DFT results

[r2SCAN] GaVO4 (space group I-4), at 4 GPa (remark: doubtful: it relaxed to a cell whose proportions differ from the given one's by over 8%): atomic volume = 13.7 A^3/atom
[N12] tetragonal Al2CuZr2 (space group No. 127): atomic volume = 18.1 A^3/atom
[LDA] rhombohedral Sn2Ge3S2Se3 (space group No. 160) (remark: doubtful: it relaxed to a cell whose proportions differ from the given one's by over 8%): atomic volume = 22.1 A^3/atom
[PBEsol] KLaBaF6 (space group P3): atomic volume = 16.1 A^3/atom
[PBEsol] PdSnTe (space group F-43m): atomic volume = 23.8 A^3/atom
[PBEsol] ilmenite-type zinc metagermanate (space group No. 148), -1.5% equibiaxial strain in (11-20): atomic volume = 9.7 A^3/atom
[r²SCAN+D3(BJ)] monoclinic ZrMg2S3O (space group No. 8): atomic volume = 20.6 A^3/atom
[OFR2] tetragonal AlRhMoNb (space group No. 99): atomic volume = 15.2 A^3/atom
[MS-PBEl] tetragonal ordered HgS0.75Se0.25 (space group No. 139): atomic volume = 21.9 A^3/atom
[SevenNet-0 (machine-learned potential)] cubic AuCo4Sc (space group No. 216): atomic volume = 13.5 A^3/atom
[r2SCAN] orthorhombic AlNi2 (space group No. 36), external pressure of 10 GPa: atomic volume = 11.1 A^3/atom
[B3LYP] trigonal InBaO6I (space group No. 149): atomic volume = 16.6 A^3/atom
[r2SCAN] tetragonal ZnS (zinc sulfide) (space group No. 136): atomic volume = 20.6 A^3/atom; vs measured: ZnS (16-layer polytype, P63mc): volume = 19.78 Å³/atom (diffraction)
[HSEsol] trigonal InNaS2 (space group No. 156): atomic volume = 22.6 A^3/atom; vs measured: InNaS2 (R-3m): volume = 20.76 Å³/atom (diffraction)
[PBEsol] trigonal W3HfC2As2 (space group No. 156): atomic volume = 13.7 A^3/atom
[r2SCAN] cubic VF3 (vanadium(III) fluoride) (space group No. 221): atomic volume = 14.2 A^3/atom; vs measured: VF3 (R-3c): volume = 12.95 Å³/atom (diffraction)
[LDA] orthorhombic Al3PAs2 (space group No. 44), external pressure of 4 GPa: atomic volume = 20.6 A^3/atom
[LAK] cubic Mo2WNb (space group No. 216): atomic volume = 16.9 A^3/atom
[r2SCAN] tetragonal VLiCsKTe4 (space group No. 82): atomic volume = 39.5 A^3/atom
[r2SCAN] Sc2TeSe (space group R-3m): atomic volume = 22.9 A^3/atom
[r2SCAN] rhombohedral CdPbNa2Cl6 (space group No. 146), +0.5% uniaxial deformation along [1-100]: atomic volume = 26.6 A^3/atom
[r2SCAN] cubic SnCd3 (space group No. 221): atomic volume = 23.4 A^3/atom
[BEEF-vdW] tetragonal LiSbTe2 (space group No. 99): atomic volume = 30.6 A^3/atom
[r2SCAN] tetragonal ScAgI4 (space group No. 82), external pressure of 3 GPa: atomic volume = 35.4 A^3/atom
[WC] monoclinic ordered Sc0.5Al0.5N (space group No. 12), +2% uniaxial deformation along [100]: atomic volume = 10.0 A^3/atom
[LDA] CsCl-type CoSi (space group Pm-3m): atomic volume = 10.1 A^3/atom
[PBEsol] rhombohedral ZnPtSr2 (space group No. 160): atomic volume = 31.9 A^3/atom
[SevenNet-0 (machine-learned potential)] Y7InO12 (space group Pm): atomic volume = 13.2 A^3/atom
[HISS] orthorhombic CuCoWTi (space group No. 47), -1% uniaxial deformation along [001]: atomic volume = 13.0 A^3/atom
[PBEsol] tetragonal AlCdBa (space group No. 139): atomic volume = 29.6 A^3/atom
[PBEsol] MgCdHgSe3 (space group Cm): atomic volume = 27.8 A^3/atom
[PET-OMat-S (machine-learned potential)] hexagonal TiAs2 (titanium diarsenide) (space group No. 181): atomic volume = 16.7 A^3/atom